Q: What does PET-OMAD-S+D3(BJ) (machine-learned potential) give for Zn2CaPBr3 (Pm)?
A: The Hill shear modulus is 9.09 GPa, the modulus of elasticity (Hill average) is 25.14 GPa, the νH is 0.383, the vL (polycrystal) is 3.384 km s⁻¹, the S-wave velocity of the polycrystalline material is 1.473 km s⁻¹ and the ΘD (elastic) is 169.4 K.

Q: What does MS-B86bl give for LaAl2Sb (P4/mmm) (on the lattice of LaSn2Sb)?
A: The DOS within ~0.2 eV of EF is 0.590 states/eV per atom and the avg. Fermi velocity vF is 6.837 10⁵ m/s.

Task: estimate the DFT-LDA result for Al2NP (P3m1) (at 2.5 GPa).
Answer: cell volume per atom 14.4 A^3/atom

Task: estimate the HLE17 result for Pd2Se2IBr3 (Pm).
Answer: calculated Eg^dir 0.728 eV

Q: What does HSE06 hybrid DFT give for magnesium gallate (Cmcm)?
A: The calculated energy gap is 4.67 eV.

Task: estimate the r2SCAN+rVV10 result for BiScSb2Te6 (R3m).
Answer: cell volume per atom 32.6 A^3/atom

Q: What does DFT (PBEsol) give for ordered InP0.25As0.75 (P-4m2)?
A: The formation enthalpy is -0.19 eV per atom.

Task: estimate the r2SCAN meta-GGA result for Ni2ScB2 (C2/c) (using the YNi2B2 cell parameters).
Answer: ρ(300 K) 63.9 micro-ohm cm

When unstrained BeO (hexagonal, P63mc) is measured, the refractive index is 1.719 (293 K). When unstrained BeO (wurtzite, P63mc) is measured, the electronic permittivity is 2.95.
Q: What does DFT-LDA give for wurtzite beryllium oxide (P6_3mc) ((10-10) biaxial strain, ε = +2%)?
A: The softest optical mode frequency at q = 0 (negative if unstable) is 322.8 cm-1, the ⟨ε∞⟩ is 3.111 and the n∞ (orientational average) is 1.764.

Task: estimate the r2SCAN meta-GGA result for rutile tin dioxide ((100) biaxial strain, ε = -1.2%).
Answer: elastic strain energy 3.153 meV per atom and avg. in-plane stress (+ = tension) -3.468 GPa

Task: estimate the PET-OMat-S (machine-learned potential) result for half-Heusler PtMgSb (F-43m).
Answer: cell volume per atom 21.4 A^3/atom

Q: What does DFT-LDA give for PbCdCu2S2Te2 (Fmm2) (under 2 GPa)?
A: The cell volume per atom is 24.3 A^3/atom.

Task: estimate the r2SCAN meta-GGA result for PbSiP2 (I-42d).
Answer: cell volume per atom 22.7 A^3/atom

When ZnO (P63mc) is measured, the volume is 11.90 Å³/atom (298 K, diffraction).
Task: estimate the DFT (PBEsol) result for zincite (zinc oxide).
Answer: cell volume per atom 11.9 A^3/atom

Q: What does MGGAC give for AlCdSbS (R3m)?
A: The me* is 0.22 m_e.

Task: estimate the r2SCAN meta-GGA result for HfSi3C4 (Amm2) (remark: without LO-TO splitting).
Answer: highest optical phonon frequency at Γ 868 cm-1

Task: estimate the PET-MAD-S 1.6 (machine-learned potential) result for RuWNbC3 (Amm2).
Answer: Hill shear modulus 162.1 GPa, modulus of elasticity (Hill average) 405.5 GPa, νH 0.251, vL (polycrystal) 6.701 km s⁻¹, S-wave velocity of the polycrystalline material 3.865 km s⁻¹ and ΘD (elastic) 582.5 K

Q: What does BEEF-vdW give for GaZr4Si (I422)?
A: The DOS within ~0.2 eV of EF is 0.782 states/eV per atom.

Q: What does DFT-LDA give for ordered Ba0.5Sr0.5Ga (P4/mmm)?
A: The DOS within ~0.2 eV of EF is 0.628 states/eV per atom and the avg. Fermi velocity vF is 5.165 10⁵ m/s.

Task: estimate the DFT (PBEsol) result for RbZnGaBr6 (P312) (remark: doubtful).
Answer: harmonic mean of the directional hole effective masses 1.363 m_e

In experiments on NiZn (Pm-3m), the volume is 12.30 Å³/atom (diffraction).
Task: estimate the PET-OMat-S (machine-learned potential) result for NiZn (R-3m).
Answer: cell volume per atom 12.9 A^3/atom

Task: estimate the DFT (PBEsol) result for Al8CoFeMn2 (I4/mmm).
Answer: cell volume per atom 12.8 A^3/atom

In the lab, Mg3BN3 (P63/mmc) shows a volume of 12.46 Å³/atom (diffraction).
Task: estimate the r2SCAN meta-GGA result for low-pressure magnesium boron nitride.
Answer: cell volume per atom 12.3 A^3/atom

Task: estimate the r2SCAN meta-GGA result for Lu2N (P-3m1).
Answer: calculated energy gap 0.00 eV